Calculated properties

Compound  Symmetry  Case  Theory  Remark  Computed bandgap [eV]  measured
PS₂  C2/m  -  HSE06+D3  -  1.59  -
Ge₂Zn₂SeTe₃  P3m1  -  r2SCAN-L  doubtful: the gap is so narrow that the bands may be crossed or inverted  0.13  -
VPdAu  Pmmm  +2% uniaxial strain along [001]  PBEsol  -  0.00  -
Zn₂Cd₂MgO₅  I-4m2  -  HSE06  -  1.93  -
Ga3NAs2  I-4m2  +1.6% biaxial strain in the (001) plane, other dimensions held  LDA  -  0.00  -
Ga₃N₂As  R3  at 4.5 GPa  HSE06  -  0.65  -
RuTeCl  P-1  -  HSE06  doubtful: the cells may differ in a second way, such as a distortion that only some of them made, so their differences needn't come from the stated change  0.79  -
MgCaPH  R-3m  -1% biaxial strain in the (0001) plane  HSE06  -  2.05  -
CuGaO2  Pna21  -2.4% biaxial strain in the (010) plane  r2SCANh  doubtful  0.66  unstrained CuGaO2 (Pna21): band gap = 1.47 eV (powder, diffuse reflectance absorption edge)
orthorhombic In₂Ba₂O₅  -  -0.5% biaxial strain in the (001) plane  HSE06  -  2.22  In2Ba2O5 (Ima2): optical gap = 2.94 eV (at an unstated temperature, by diffuse reflectance spectroscopy, on a polycrystal)
cubic HfSrO₃  -  started as Pmmm  HSE06@PBE  -  5.55  band gap = 6.1 eV (cubic perovskite)
Ni4VSi3  Cmm2  -  HSE06  -  0.00  -
Rb2AuBr7  I4/mmm  -  GW (G₀W₀@PBE)  -  2.86  -
CTe₂  P4₂/mnm  -  evGW0@r2SCAN  -  2.50  -
K₂AsGeH  P2₁/m  -  r2SCAN+rVV10  -  0.62  -
PtSn₂TiS₈  Cm  -  HSE06  -  0.55  -
Pb₄S₃Se  Pmm2  -  DSH  -  1.40  -
C₁₆H₈F₆O₆S₂  P-1  -  DD-r2SCANH  -  4.21  -
Sc₂AgLiSe₄  I-4  -  TASK  -  2.74  -
Ti2Te  P63/mmc  -  HSE03  -  0.00  -
W4ReMo3Sn4  Amm2  -  r2SCAN  -  0.00  -
WTi3S7Te  Pm  -  HSE06  -  0.00  -
PtAgRbF₆  P312  -  DD-r2SCANH  -  6.67  -
C₅FeO₅  C2/c  +2.4% biaxial strain in the (100) plane  rVV10  -  3.38  -